Calculated properties

At the rSCAN level, orthorhombic YGaPSb (Pmm2, orthorhombic) shows a calculated energy gap of 0.0 eV.
According to DFT-LDA, AlB2N3 (C2/m) (at 1 GPa) has a calculated energy gap of 2.4 eV.
At the GLLB-SC level, HfZr3O8 (P-4m2) (+2.4% uniaxial strain along [110], other dimensions held) shows a calculated energy gap of 7.0 eV.
According to DFT (PBE), tetragonal ordered Sn0.125Ge0.125Si0.75 (P-42m, tetragonal) (under 0.5 GPa pressure) (remark: doubtful: the gap is so narrow that the bands may be crossed or inverted) has a calculated energy gap of 0.1 eV.
According to PBE0@PBE, Ba2HgB2O6 (R-3m) (at 2.5 GPa) has a calculated energy gap of 4.0 eV.
According to HSE06@PBE, chalcopyrite magnesium silicon diphosphide (ε = +1.6% along [001], all other strain components zero) has a calculated energy gap of 2.0 eV. Measurements on unstrained MgSiP2 (chalcopyrite, I-42d) find a band gap of 2.34 eV (UV-vis-NIR transmittance).
At the PBE+D3(BJ) level, Bi2O2Se (I4/mmm) (-3% uniaxial strain along [001]) shows a calculated energy gap of 0.2 eV.
According to SCAN, L12 Fe3Ni has a calculated energy gap of 0.0 eV.
According to PBE+D3(BJ), orthorhombic NbMo3Se8 (Pmm2, orthorhombic) ([001] axis strained uniaxially by +1.5%) has a calculated energy gap of 0.0 eV.
At the HSE06@PBE level, spinel trisilicon tetranitride (sheared by +5.4% between the [001] and [110] axes) shows a calculated energy gap of 3.9 eV. Experiment gives unstrained Si3N4 (cubic spinel, Fd-3m) a band gap of 4.8 eV (powder, soft X-ray absorption and emission spectroscopy).
According to TPSS, tetragonal NiCuAl2 (P4/mmm, tetragonal) (under biaxial strain of +1% in the (001) plane) has a calculated energy gap of 0.0 eV.
At the HSE06@PBE level, SiGe (R-3m) shows a calculated energy gap of 1.0 eV. As measured, Si0.5Ge0.5 (alloy, amorphous) has an optical gap of 1.43 eV (film, hydrogenated a-Si,Ge:H, about 50 at.% Ge, magnetron sputtered, Tauc plot).
At the DFT-LDA level, hexagonal BN (boron nitride) (P-6m2, hexagonal) shows a calculated energy gap of 4.2 eV. Experimentally, BN (P-6m2) has an optical gap of 6.04 eV (deep-UV cryogenic micro-photoluminescence of the exciton).
At the r2SCAN meta-GGA level, CuAlO2 (P3m1) shows a calculated energy gap of 0.0 eV.
At the LAK level, Pb4SSeTe2 (P2/m) (+5.4% shear strain between [100] and [010]) shows a calculated energy gap of 0.9 eV.
At the r2SCAN meta-GGA level, orthorhombic ordered Hf0.5Ti0.5O2 (Pmmn, orthorhombic) (under 5 GPa pressure) shows a calculated energy gap of 2.6 eV. In the lab, Hf0.5Ti0.5O2 (orthorhombic, Pbcn) shows an optical gap of 3.42 eV (film, as deposited, indirect allowed transition, XPS Hf:Ti 0.48:0.52, optical absorption).